DFT results

| Formula | Space group | System | Method | Remark | Result | experiment |
|---|---|---|---|---|---|---|
| ordered Ti0.75Hf0.25Si | Pmmm, no. 47 | - | DFT (PBEsol) | - | volume 15 Å³/atom | - |
| PbGe4SiN8 | C2/m, no. 12 | - | rev-vdW-DF2 | - | electron effective mass m* 0.15 m_e | - |
| monoclinic HfO2 | P21/c | -1% biaxial strain in the (100) plane | LDA (VWN) | doubtful | harmonic mean of the directional hole effective masses 2.608 m_e | - |
| TaWRu2 | Pmmm, no. 47 | at 20 GPa | DFT (PBEsol) | - | largest Ta–ligand distance in the first coordination shell 2.815 Å; relative volume change -5.813 % | - |
| SiBr3 | C2/m, no. 12 | +1.12% shear strain between [100] and [010] | CHGNet 0.3.0+D3(BJ) (machine-learned potential) | - | lowest ω_opt(Γ) (< 0 if imaginary) 13.70 cm⁻¹ | - |
| MgZn2O3 | P3m1, no. 156 | +0.75% biaxial strain in the (0001) plane | PBE+D3(BJ) | - | energy relative to the unstrained structure 0.953 meV/atom; average in-plane stress (σxx + σyy)/2 (tensile > 0) 1.816 GPa | - |
| InGa2P2As | P3m1 | - | DFT (PBEsol) | - | volume 23 Å³/atom | - |
| PbSnI4 | R-3m, no. 166 | +1.5% biaxial strain in the (0001) plane | optB88-vdW | - | electron effective mass m* 0.38 m_e | - |
| ScBN2 | Cm | - | DFT-LDA | - | theoretical VBM–CBM gap 0.4 eV | - |
| delta1-MoN | - | - | r²SCAN+rVV10 | doubtful: it includes the strain energy of another functional's geometry | relative energy E_rel vs. the NiAs-type polymorph 76.85 meV/atom | - |
| AgCu2Al2 | R3m, no. 160 | - | PET-OMat-S (machine-learned potential) | - | G_Hill 30.47 GPa; Young's modulus (Voigt–Reuss–Hill average) 83.48 GPa; elastic constant C11 144.9 GPa; elastic constant C12 99.99 GPa; elastic constant C13 66.03 GPa; elastic constant C33 213.0 GPa | - |
| LuAgSe2 | P212121, no. 19 | +2.4% uniaxial strain along [100] | PET-OMat-S (machine-learned potential) | - | energy relative to the unstrained structure 2.158 meV/atom; uniaxial stress (tension positive) 1.177 GPa | - |
| AuTe2I | Pmma, no. 51 | -1.6% uniaxial strain along [010] | r2SCAN meta-GGA | - | volume 32 Å³/atom | unstrained AuTe2I (Pmma): volume 30.24 Å³/atom (diffraction) |
| BaCaZr2O6 | Imm2 | - | rigid-ion Morse (force field) | - | volume 14 Å³/atom | - |
| Co2Pd | P-3m1, no. 164 | +0.75% biaxial strain in the (0001) plane | DFT-LDA | - | length of lattice vector a 2.583 Å; unit-cell parameter c 6.112 Å; mass density 10.55 g/cc; ⟨dNN⟩ 2.437 Å; minimum first-shell distance around Pd 2.583 Å; largest Pd–ligand distance in the first coordination shell 2.607 Å | - |
| CuI | P3m1, no. 156 | - | PBE+D3(BJ) | - | harmonic mean of the directional hole effective masses 0.642 m_e | CuI (F-43m): hole mass 1.4 m_e (from emission band temperature shift, exciton-electron collision emission) |
| PdNi | R-3m, no. 166 | - | DFT (PBEsol) | - | mass density 10.76 g/cc; ⟨dNN⟩ 2.589 Å; length of lattice vector a 2.656 Å; unit-cell parameter c 12.51 Å; shortest Pd nearest-neighbor distance 2.589 Å | - |
| Nb2Se5 | Pmm2, no. 25 | - | DFT (PBEsol) | - | volume 25 Å³/atom | - |
| TiBiRu2O6 | R3, no. 146 | - | DFT (PBE) | - | mass density 7.692 g/cc; ⟨dNN⟩ 2.028 Å; length of lattice vector a 5.215 Å; unit-cell parameter c 15.26 Å; mean distance between the ruthenium site and the 6 closest atoms 2.111 Å | - |
| LiScAs2O7 | C2, no. 5 | - | DFT-LDA | - | electron effective mass m* 0.58 m_e | - |
| TlAlF4 | P4/mmm | -1.5% uniaxial strain along [001] | DFT (PBEsol) | - | volume 14 Å³/atom | unstrained TlAlF4 (P4/mmm): volume 14.23 Å³/atom (diffraction) |
| Pb2SbNbO6 | Amm2 | +1.6% biaxial strain in the (001) plane | DFT (PBE) | doubtful | harmonic mean of the directional hole effective masses 0.959 m_e | - |
| AgCu3In2 | Amm2, no. 38 | - | MACE-MPA-0 (machine-learned potential) | - | volume 16 Å³/atom | - |
| BaPbPI | Pmm2, no. 25 | - | PBEsol+D3(BJ) | - | formation energy from the elements -0.6 eV/atom | - |
| Ti3Pt3Ge2Si | I-4m2, no. 119 | +1.5% biaxial strain in the (001) plane | DFT (PBE) | - | theoretical VBM–CBM gap 0.8 eV | - |
| Cd2HfTiO6 | I4/m | - | vdW-DF-cx | - | electron effective mass m* 0.29 m_e | - |
| Be4TeO7 | F-43m, no. 216 | -1.5% biaxial strain in the (111) plane | DFT (PBEsol) | - | length of lattice vector a 7.549 Å; mass density 4.257 g/cc; ⟨dNN⟩ 1.640 Å; minimum first-shell distance around Te 1.920 Å; largest Te–ligand distance in the first coordination shell 1.921 Å; strain perpendicular to the (111) plane 0.789 % | unstrained Be4TeO7 (cubic, F-43m): a = 7.577 Å (neutron powder diffraction), density 4.2 g/cm³ (powder, measured density) |
| Cs3MgFe2F9 | P63/mmc | - | PBE+U | - | length of lattice vector a 6.217 Å; unit-cell parameter c 14.83 Å | - |
| CuNiO4 | - | freestanding sheet, +3% biaxial strain in its plane | PBE+U | - | largest atomic spin magnetic moment 0.612 μ_B | - |
| ZrPd6Ge3Si3 | P-6m2, no. 187 | - | PW91 | - | electronic density of states near the Fermi level (within about 0.4 eV) 0.487 states/eV per atom | - |
| InAl2P2As | Imm2, no. 44 | - | DFT (PBEsol) | - | lowest ω_opt(Γ) (< 0 if imaginary) 70.28 cm⁻¹ | - |
| CaBr2 | - | freestanding sheet | PBE0@PBE | - | theoretical VBM–CBM gap 7.3 eV | - |